r²SCAN gives BiO2SeY in P2_1/m a hull distance of 82 meV/atom, an atomisation energy per atom of 5.15 eV per atom, a theoretical density of 7.02 g cm⁻³ and a heat of formation with spin-orbit effects included of -2.134 eV per atom.

r²SCAN+U+rVV10 gives the potassium silver manganese chloride KAg2MnCl6 in P1 an ωp of 0.68 eV, a r.m.s. Fermi speed of 1.68 ×10⁵ m/s, an interconnect figure of merit ρλ of 192 ×10⁻¹⁶ Ω m², an ωp,min of 0.64 eV, a ħω_p (max) of 0.73 eV and a resistivity × MFP along the best axis of 171 ×10⁻¹⁶ Ω m².

HSE06 predicts that Br2MnO2Sn2 in C2/m has a highest Mn on-site moment magnitude within atom-centered spheres of 4.16 μ_B.

r²SCAN+rVV10 predicts that LiCdSBr in P3m1 has a hole effective mass mh* in the (001) plane of 0.61 m0 and an effective mass of holes in the c direction of 16 m0.

r²SCAN gives LaCo4Sn12 intermetallic in Im-3 a magnitude of the spin contribution to the cobalt magnetic moment in the presence of SOC of 0.72 μ_B.

r²SCAN+rVV10 gives KLuCu2Sb2 in P-3m1 a calculated E_gap with SO coupling of 0.00 eV.

r²SCAN+rVV10 gives Br3Cs4N2 in C2/c a magnetic moment on the nitrogen atom of 0.14 μ_B.

r²SCAN gives the terbium zirconium sulfide Tb2ZrS5 in Pnma a C44 of 53.6 GPa, a C55 of 51.0 GPa and a C66 of 50.2 GPa.

r²SCAN gives the samarium palladium oxide Sm2PdO4 in Cmce a conduction-band effective mass of 1.80 m0.

r²SCAN predicts that Heusler Cu2InSc in Fm-3m has a ⟨q_Bader⟩(Sc) of 1.51 e, a ⟨q_Bader⟩(Cu) of -0.66 e and a ⟨q_Bader⟩(In) of -0.18 e.

r²SCAN+U+rVV10 predicts that Li4TlMn3Cl12 in P1 has a centroid of the occupied Cl 3p PDOS (E_VBM = 0) of -2.32 eV.

r²SCAN gives YCuAl2 intermetallic in Cmcm an ωp of 5.22 eV, a r.m.s. Fermi speed of 6.39 ×10⁵ m/s, an interconnect figure of merit ρλ of 12.0 ×10⁻¹⁶ Ω m², an ωp,min of 4.34 eV, a ħω_p (max) of 5.89 eV and a resistivity × MFP along the best axis of 9.32 ×10⁻¹⁶ Ω m².

r²SCAN predicts that Y3Pd3Al8 in C2/m has a volume of 18.4 Å3/atom.

r²SCAN+rVV10 predicts that C24H22K2O12P4 in P-1 has a number of electrons in occupied 3p states per K atom of 6.0, a centroid of the occupied K 3p PDOS (E_VBM = 0) of -11.56 eV, a number of electrons in occupied 1s states per H atom of 0.6, a centroid of the occupied H 1s PDOS (E_VBM = 0) of -5.98 eV, a number of electrons in occupied 2p states per C atom of 2.9 and a centroid of the occupied C 2p PDOS (E_VBM = 0) of -4.35 eV.

r²SCAN predicts that alpha-zinc orthophosphate has a bulk modulus of 38 GPa.

r²SCAN with spin–orbit coupling gives NaSb2 in C2/m a r2SCAN Eg w/ SOC of 0.12 eV.

r²SCAN predicts that yttrium orthoaluminate (YAlO3) in Cmcm has a volume of 12.8 Å3/atom. Measurements on YAlO3 (P63/mmc) find a volume of 12.34 Å³/atom (diffraction).

r²SCAN predicts that S2Sc4Se in R-3m has a lightness (L*) of 73, a colour parameter a* of 8, a CIELAB yellow-blue coordinate b* of 18 and a C* of 20.

r²SCAN+U gives SrCaMn(PO4)2 in P-1 a first-neighbor distance r(P–O) of 1.52 angstrom, a first-neighbor distance r(Mn–O) of 2.05 angstrom, a first-neighbor distance r(Ca–O) of 2.29 angstrom and a first-neighbor distance r(Sr–O) of 2.51 angstrom.

r²SCAN predicts that Li6U2ZrN6 in P-31m has a net magnetization of 0.00 Bohr magnetons per atom.

r²SCAN+rVV10 gives PbTe in Cm a first-neighbor distance r(Pb–Te) of 3.00 angstrom.

r²SCAN+U+rVV10 predicts that the aluminum vanadium bromide Al2VBr8 in C2/c has an electron effective mass along the b axis of 3.9 m0.

r²SCAN with spin–orbit coupling predicts that the rubidium thallium lead bromide RbTl2PbBr5 in Immm has a valence-band spin-splitting energy of 0.00 meV, an α (VB spin splitting) of 0.00 eV Å, an energy separation of the spin-split conduction bands of 0.00 meV and a spin-splitting coefficient αCB of 0.00 eV Å.

r²SCAN+U predicts that AsCuO6Te in P-31c has a 3d-projected local density of states at the Fermi level per eV per copper atom of 0.21, a 4s-projected local density of states at the Fermi level per eV per arsenic atom of 0.00, a 4p-projected local density of states at the Fermi level per eV per arsenic atom of 0.00, a 5s-projected local density of states at the Fermi level per eV per tellurium atom of 0.00, a 5p-projected local density of states at the Fermi level per eV per tellurium atom of 0.00 and a 2p-projected local density of states at the Fermi level per eV per oxygen atom of 0.007.

r²SCAN predicts that the yttrium manganese indium sulfide Y3MnInS7 in P6_3 has a net magnetization of 0.00 Bohr magnetons per atom.

r²SCAN gives Ag7Au2 in P-62m a Fermi-level DOS including spin-orbit effects of 0.25 per eV per atom.

r²SCAN gives NbRhPt4 intermetallic in Cmmm (remark: metallic, and in good metals electrons carry most of the heat) a ratio of bulk modulus to shear modulus of 2.61, a longitudinal sound velocity vL of 4.73 km s⁻¹, a transverse elastic wave velocity vt of 2.38 km s⁻¹, an average speed of sound of 2.67 km s⁻¹, a Debye characteristic temperature of 321 K and a minimum lattice contribution to the thermal conductivity of 0.86 W m-1 K-1.

r²SCAN gives AlCo2Pt2Ti2Zn in P-4m2 an imaginary dielectric function ε2 (interband only) at 0.5 eV of 19, an imaginary dielectric function ε2 (interband only) at 0.75 eV of 11, an imaginary dielectric function ε2 (interband only) at 1 eV of 17, an imaginary dielectric function ε2 (interband only) at 1.25 eV of 20, an imaginary dielectric function ε2 (interband only) at 1.5 eV of 18 and an imaginary dielectric function ε2 (interband only) at 2 eV of 23.

r²SCAN gives the lanthanum yttrium palladium germanide LaYPd5Ge2 in P4/mmm a volume of 18.4 Å3/atom.

r²SCAN gives NbAu intermetallic in P4/mmm a lightness (L*) of 80, a colour parameter a* of 1, a CIELAB yellow-blue coordinate b* of 5 and a C* of 5.

HSE06 gives the lithium silver vanadium selenide LiAg2VSe4 in I-42m a calculated energy gap of 0.86 eV.

r²SCAN predicts that Au2HfAl intermetallic in P6_3/mmc has a ⟨q_Bader⟩(Au) of -1.75 e, a ⟨q_Bader⟩(Hf) of 1.83 e and a ⟨q_Bader⟩(Al) of 1.67 e.